DFT results

Within GGA-PBEsol, orthorhombic MoGa4 [Immm] (remark: doubtful) is found to have an a-axis length of 3.883 Å.

orthorhombic Ga2Al3P2As3 [Imm2] (-3% biaxial strain in the (100) plane) was studied in HSE06@PBE, where its calculated band gap equals 1.64 eV.

trigonal PbVCO [P3m1] was studied in MACE-MPA-0 (machine-learned potential), where its average volume per atom equals 18.3 Å³/atom.

orthorhombic Mg2Cd2S3Se [Cmmm] (+1% biaxial strain in the (010) plane) was studied in r²SCAN, where its calculated band gap equals 0.48 eV.

Within HSE, tetragonal SrMnO3 [I4/mcm] is found to have a calculated band gap of 1.82 eV. Experiment gives SrMnO3 (4H hexagonal perovskite, P63/mmc) a band gap of 2.5 eV (film, UV-Vis transmission).

trigonal CdZnS2 [P3m1] was studied in HSE06@PBE, where its calculated smallest valence-to-conduction band gap at the same k-point equals 2.452 eV.

Y2Ga3N5 [I4/mmm] was studied in PET-OMat-S (machine-learned potential) (remark: without LO-TO splitting), where its highest optical phonon frequency at Γ equals 745 1/cm.

Within PET-OMat-S (machine-learned potential), cubic SrVO3 [Pm-3m] is found to have an average volume per atom of 12.0 Å³/atom. In the lab, it shows a volume of 11.32 Å³/atom (diffraction).

hexagonal MoRu [P-6m2] (+1.6% biaxial strain in the (0001) plane, other dimensions held) was studied in GGA-PBEsol, where its electronic DOS in a window of about ±0.2 eV centered on the Fermi energy equals 0.972 states/eV per atom, its average vF equals 4.726 10⁵ m/s, its strain energy Es equals 15.50 meV atom⁻¹ and its mean biaxial stress (tension positive) equals 10.50 GPa.

trigonal LaAgZnAs2 [P3m1] (+5.4% shear strain between [1-100] and [0001]) was studied in GGA-PBEsol (remark: without LO-TO splitting), where its highest optical phonon frequency at Γ equals 201 1/cm.

CuPt-ordered In2PAs (-2% biaxial strain in the (0001) plane) was studied in GGA-PBEsol, where its average volume per atom equals 25.9 Å³/atom.

1T-HfS2 [P-3m1] was studied in GW (G₀W₀@PBE), where its calculated band gap equals 1.88 eV. Experimentally, it has a band gap of 1.9 eV.